First-principles data

MACE-MPA-0 (machine-learned potential) gives BaPbNb$_{2}$N$_{2}$O$_{4}$ (I4mm) (remark: doubtful: it relaxed to a cell whose proportions differ from the given one's by over 8%) a formation energy from the elements of -1.9 eV atom⁻¹. PBEsol+D3(BJ) gives H$_{5}$NF$_{2}$ (Imm2) (remark: without LO-TO splitting) a top zone-centre optical mode of 3257 cm-1. vdW-DF2 gives SrCu (R-3m) (remark: doubtful) a ⟨v$_{F}$⟩ of 5.021 10⁵ m/s. rVV10 gives Hf$_{3}$TeS$_{2}$H$_{3}$Br$_{3}$ (Cm) a harmonic average of the effective mass of holes over crystal directions of 0.804 m₀, a G$_{Hill}$ of 21.98 GPa, a Hill-averaged Young's modulus of 55.68 GPa, a maximum phonon frequency at Γ (simulation cell) of 1208 cm-1, a HfSHBr–HfTeHBr mixing energy (R3m endmembers as reference) of 2.577 meV atom⁻¹ and a ν$_{H}$ of 0.267. DFT-PBEsol gives ordered Cd$_{0.125}$Zn$_{0.875}$Te (P3m1) (remark: without LO-TO splitting) a top zone-centre optical mode of 201 cm-1. GW (G0W0 from r2SCAN) gives K2Na2GeO4 (C2/m) a theoretical minimum direct band gap of 2.293 eV. hybrid DFT (HSE06) predicts that TiMo$_{2}$Al$_{2}$ (P4/mbm) has a lowest zone-centre optic mode frequency (negative when imaginary) of -43.09 cm-1. DFT-PBEsol gives LaRu$_{2}$Zn$_{2}$C (P4/mmm) a volume per atom of 15 A^3/atom. PET-OMat-S (machine-learned potential) predicts that MgIn2Se4 (I422) has a formation energy from the elements of -0.5 eV atom⁻¹. DD-PBE0 gives BeO$_{2}$ (Pa$\bar{3}$) a theoretical energy gap of 7.8 eV. DFT (r2SCAN) predicts that SrZrTeO$_{6}$ (P312) (remark: without LO-TO splitting) has a top zone-centre optical mode of 688 cm-1. DFT-PBEsol predicts that Cs3H2F (P-3m1) has a volume per atom of 29 A^3/atom. WC predicts that KNaCdTe$_{2}$ (I$\bar{4}$m2) has a theoretical energy gap of 0.9 eV. DFT (r2SCAN) gives B19 TiAu (Pmma) a volume per atom of 17 A^3/atom. Experiment gives TiAu (Pm-3m) a volume of 17.23 Å³/atom (diffraction). DFT (r2SCAN) gives SrCaO2 (P4/mmm) (at 2 GPa) a dilatation ΔV/V of -1.831 %. DFT-PBEsol gives Sc$_{2}$S (P4/nmm) a lowest zone-centre optic mode frequency (negative when imaginary) of 96.59 cm-1. DFT-PBEsol gives Zr$_{6}$Ni$_{2}$ON (C2/m) a bulk modulus of 167 GPa. hybrid DFT (HSE06) gives SrPbCu$_{2}$P$_{2}$ (P$\bar{3}$m1) a C$_{33}$ of 103.4 GPa, a C$_{44}$ of 39.27 GPa, a ν$_{H}$ of 0.249, a v$_{L}$ (polycrystal) of 4.470 km s⁻¹, a polycrystalline transverse sound velocity of 2.585 km s⁻¹ and a θ$_{D}$^el of 312.2 K. optB88-vdW predicts that K$_{2}$HfCl$_{4}$Br$_{2}$ (I4/m) has a formation energy from the elements of -2.2 eV atom⁻¹. DFT (r2SCAN) predicts that AuAg$_{2}$In (I$\bar{4}$m2) has a lowest zone-centre optic mode frequency (negative when imaginary) of 79.21 cm-1, a basal-plane resistivity due to electron-phonon scattering at 300 K of 6.575 μΩ·cm, a phonon-limited resistivity along the c axis at 300 K of 5.955 μΩ·cm, a λ$_{e}$-ph of 0.377 and a 300 K electron mean free path of 14.90 nm. DFT (r2SCAN) predicts that Zr2Ta2Rh (I4/mmm) has an electrical resistivity at 300 K of 40 μΩ·cm. hybrid DFT (HSE06) predicts that CuInSi$_{2}$O$_{6}$ (R32) (remark: doubtful) has a theoretical energy gap of 1.5 eV. DFT-PBEsol predicts that MgSbS$_{2}$Cl (C2/m) has a ⟨ε$_{∞}$⟩ of 6.912 and a polarization-averaged long-wavelength refractive index of 2.629. MACE-MPA-0 (machine-learned potential) gives In$_{2}$Al$_{4}$P$_{3}$Sb$_{3}$ (P3m1) (-3% biaxial strain in the (11-20) plane, other dimensions held) a lowest zone-centre optic mode frequency (negative when imaginary) of 19.89 cm-1. PET-MAD-S 1.6 (machine-learned potential) gives AgTi5 (P-6m2) a C$_{44}$ of 16.74 GPa, a ν$_{H}$ of 0.406, a v$_{L}$ (polycrystal) of 4.716 km s⁻¹, a polycrystalline transverse sound velocity of 1.876 km s⁻¹ and a θ$_{D}$^el of 244.6 K. DFT (r2SCAN) gives SrY$_{3}$Zn$_{2}$ (P4/mmm) a ρλ along the c-axis of 22.52 10⁻¹⁶ Ω m². GAM predicts that K$_{4}$InI$_{5}$ (I4/m) has a ⟨ε$_{∞}$⟩ of 3.416, a polarization-averaged long-wavelength refractive index of 1.848 and a birefringence n$_{∥}$ − n$_{⊥}$ relative to the optic axis of 0.073. DFT (r2SCAN) predicts that Na$_{2}$SrSnI$_{6}$ (R3) (remark: without LO-TO splitting) has a top zone-centre optical mode of 144 cm-1. AM05 gives Sb$_{3}$AlAs$_{4}$ (P3m1) (remark: without LO-TO splitting) a top zone-centre optical mode of 409 cm-1. hybrid DFT (HSE06) predicts that La$_{2}$Sr$_{2}$S$_{3}$OCl$_{2}$ (Pm) has an electron effective mass of 1.04 m₀. PBEsol on HSE06 bands+SOC predicts that NaSnAs (P6$_{3}$mc) (remark: doubtful) has a mobility of electrons within the basal plane at T = 300 K of 288.7 cm²/(V s). PET-OMAD-S (machine-learned potential) gives ZrHf$_{2}$B$_{6}$ (P6/mmm) a C$_{44}$ of 224.0 GPa, a ν$_{H}$ of 0.151, a v$_{L}$ (polycrystal) of 7.256 km s⁻¹, a polycrystalline transverse sound velocity of 4.651 km s⁻¹ and a θ$_{D}$^el of 709.2 K.